First-principles data

| formula | space group | system | functional | remark | computed energy gap [eV] | observed |
|---|---|---|---|---|---|---|
| HgLiTe(100) surface | Pnma, no. 62 | thickness t = 7.8 Å | PBE | doubtful: the cells may differ in a second way, such as a distortion that only some of them made, so their differences needn't come from the stated change | 0.8 | - |
| Ni2Cu3 | I4/mmm | (110) surface, 3.5 Å film | r2SCAN | - | 0.0 | - |
| β-Si3N4(0001) surface | P63/m, no. 176 | thickness t = 5.8 Å | HSE06 | - | 3.7 | bulk Si3N4 (amorphous): band gap 5.0 eV (stoichiometric) |
| TaVO5 | P21/m, no. 11 | - | HSE06 | - | 3.0 | - |
| ordered SnSe1.75S0.25 | R3m, no. 160 | - | HSE06@PBE | doubtful: the cells may differ in a second way, such as a distortion that only some of them made, so their differences needn't come from the stated change | 1.0 | - |
| AlB2(11-20) surface | P6/mmm, no. 191 | thickness t = 7.5 Å | rSCAN | - | 0.0 | - |
| AlInN2 | Cm | - | GW (G₀W₀@PBE) | - | 1.9 | Al0.5In0.5N (alloy, wurtzite, P63mc): optical gap 2.56 eV (film, sputtered on sapphire, degenerate n-type 10^20-10^21 cm-3, Burstein-Moss shifted) |
| chalcopyrite MgSiN2(110) surface | - | thickness t = 6.5 Å | TPSS | - | 2.4 | bulk MgSiN2 (Pna21): band gap 5.6 eV (X-ray emission and absorption) |
| Cd5SSe2Te2 | R3m | (11-20) surface, 6.7 Å film | PW91 | - | 1.6 | - |
| Cs2LiInCl6 | Fm-3m | - | HSE06@PBE | - | 4.3 | - |
| MgO(001) surface | - | thickness t = 10.5 Å | HSE06@PBE | - | 5.2 | bulk MgO (Fm-3m): band gap 7.8 eV (direct) |
| Sn3H | - | 2D slab, bromine replacing the outermost hydrogen | PBE | - | 0.0 | - |
| HgMgS2 | P4/mmm | (110) surface, 8.0 Å film | PBEsol | - | 0.0 | - |
| Cd2SnO4 | Pbam, no. 55 | - | r2SCAN | - | 0.9 | - |
| La3ScIn2(10-10) surface | P-3m1, no. 164 | thickness t = 9.6 Å | PBE | - | 0.0 | - |
| Mg2Pb | - | film with its surfaces parallel to the (110) planes, ~10 Å thick, outermost Pb replaced by Si | HSE03 | doubtful: the step to a band edge, which was taken from another method's bands, may not hold here | 0.0 | - |
| CaF2 | Fm-3m | (111) surface, 12.5 Å film | PBE | - | 6.6 | bulk CaF2 (Fm-3m): band gap 11.92 eV |
| beta-TeO2 | Pbca, no. 61 | 2D slab, 1L | PBE+D3(BJ) | - | 2.6 | TeO2 (Pbca): band gap 3.66 eV (nanostructure, 2 layers, scanning tunnelling spectroscopy) |
| rutile TiO2 | - | - | optB86b-vdW | - | 1.8 | band gap 3.0 eV (rutile, bulk) |
| argutite (GeO2) | - | (100) face, thickness t = 20.1 Å | LDA | - | 2.1 | bulk GeO2 (rutile, P42/mnm): optical gap 5.35 eV (direct-allowed transition) |
| B2 PtAl(110) surface | - | thickness t = 13.0 Å | LDA | - | 0.0 | bulk PtAl (cubic chiral B20 (FeSi type), P213): band gap 0 eV (metallic, no gap) |
| KTlBr2(11-20) surface | P-3m1, no. 164 | thickness t = 9.0 Å | PBEsol | - | 3.2 | - |
| Mn2CoGaN | P4/mmm | - | PBE | - | 0.0 | - |
| In3Al3P4As2 | Cm, no. 8 | - | HSE06 | - | 2.3 | - |